- tetragonal TaCo2Ga (I4/mmm): MACE-MPA-0 (machine-learned potential) volume 13.0 Å^3/atom; vs measured: TaCo2Ga (Fm-3m): volume = 12.99 Å³/atom (diffraction)
- triclinic LiCuInAlTe3S (P1): vdW-DF2 hole effective mass (harmonic mean over directions) 0.334 m₀, mixing energy relative to LiCuInAlTe4 and LiCuInAlS4 in the I-4 structure 20.93 meV/atom
- monoclinic LaAuSe2 (C2/m), -3% biaxial strain in the (001) plane: r2SCAN+D3(BJ) (remark: without LO-TO splitting) top zone-centre optical mode 234 cm^-1
- monoclinic LaCN2Br (P21/m), on the lattice of LaCN2Cl: LDA calculated electronic band gap 3.45 eV